When Li4MoO5 [I4] is calculated with r2SCAN meta-GGA, the volume is 8.8 Å3/atom. Measurements on Li4MoO5 (P-1) find a volume of 8.91 Å³/atom (diffraction). When TiVRu2 [Fm-3m] is calculated with DFT (PBEsol), the volume is 13.6 Å3/atom.